Within PW91, a two-dimensional crystal of GeBi2Te4 (uniaxial ΔL/L_0 = -0.8% along the in-plane direction orthogonal to a shortest lattice vector) (remark: doubtful: the k-points may have missed a band edge, or a crossing of bands) is found to have a hole mass (harmonic mean over directions) of 0.475 m_e.
ZnTe (zinc telluride) (#180) was studied in DFT-PBEsol, where its hole mass (harmonic mean over directions) equals 0.103 m_e, its shear modulus (Hill average) equals 29.06 GPa, its Young's modulus (Hill average) equals 74.21 GPa, its Poisson's ratio (Hill average) equals 0.277, its longitudinal speed of sound in a polycrystal equals 3.845 km/s and its transverse speed of sound in a polycrystal equals 2.136 km/s. Experiment gives ZnTe (F-43m) a shear modulus of 23.5 GPa, a Young's modulus of 61.1 GPa, a Poisson's ratio of 0.3 (isotropic average of measured elastic constants) and a longitudinal speed of sound of 3.8 km/s (298 K). Experiment gives ZnTe (zinc blende, F-43m) a hole mass of 0.6 m_e (single value).
Within DFT-r2SCAN, Ba3HfTi2O9 (barium hafnium titanium oxide) (#123) (at p = 15 GPa) (remark: doubtful) is found to have a hole mass (harmonic mean over directions) of 1.197 m_e.
Within DFT-PBE, a two-dimensional crystal of SnO (tin oxide) (with the lattice vectors of PbO) (remark: doubtful) is found to have a hole mass (harmonic mean over directions) of 1.971 m_e.
anatase TiO2 (#141) (+0.8% (100) biaxial strain) was studied in LDA+U, where its hole mass (harmonic mean over directions) equals 1.450 m_e. Measurements on unstrained TiO2 (anatase, I41/amd) find a hole mass of 0.8 m_e.
Ge3SnI8 (#156) was studied in rev-vdW-DF2 (remark: doubtful), where its hole mass (harmonic mean over directions) equals 4.149 m_e.
Li8SiGeO8 (Amm2) was studied in PBE+D3(BJ) (remark: doubtful), where its hole mass (harmonic mean over directions) equals 2.894 m_e.
Within vdW-DF-C09, NaBa2LaTi4O12 (P4/mmm) (remark: doubtful) is found to have a hole mass (harmonic mean over directions) of 2.187 m_e.